Calculations on Ba2AuInCl8 (P4mm) with DFT (LDA) yield a calculated band gap of 0.00 eV.
With DFT-PBEsol, we obtain for Hf2S (P63/mmc) (-0.8% biaxial strain in the (0001) plane) a calculated band gap of 0.00 eV.
As measured, unstrained Pb2ScNbO6 (alloy, Pm-3m) has a band gap of 3.2 eV (optical absorption edge). With DFT-PBEsol, we obtain for Pb2ScNbO6 (Amm2) (+0.5% uniaxial strain along [100]) a calculated band gap of 2.67 eV.
Calculations on FeCoMnNi (Pmmm) (+2% strain applied along the [100] axis) with DFT (LDA) yield a calculated band gap of 0.00 eV.
With DFT-PBE, we obtain for ordered NaCl0.8Br0.2 (I4/mmm) (lattice fixed to that of Ag5Cl4Br) a calculated band gap of 4.87 eV.
Calculations on ordered Ge1.5Si1.5N4 (P-6) with GLLB-SC yield a calculated band gap of 5.13 eV.
With PBE0@PBE, we obtain for SrBaZr2O6 (P4/mmm) a calculated band gap of 5.81 eV.
In the lab, SrO (Fm-3m) at ambient pressure shows a band gap of 5.8 eV. Calculations on B1 strontium oxide (at 10 GPa) with B3LYP yield a calculated band gap of 5.25 eV.
In experiments on MgZn2O3 (alloy, P63mc), the band gap is 3.99 eV (film, optical transmission). With PBE+D3(BJ), we obtain for MgZn2O3 (P-3m1) a calculated band gap of 1.97 eV.
Calculations on KInZr2O6 (P4/mmm) (at 5 GPa) with DFT-PBEsol (remark: doubtful: the gap is so narrow that the bands may be crossed or inverted) yield a calculated band gap of 0.11 eV.
In the lab, unstrained SnPbO3 (Fd-3m) shows a band gap of 2.8 eV (powder, UV-vis diffuse reflectance). Calculations on SnPbO3 (Amm2) (-2.4% equibiaxial strain in (001)) with AM05 yield a calculated band gap of 0.82 eV.
With DFT (LDA), we obtain for In2AlAs3 (P3m1) a calculated band gap of 0.22 eV.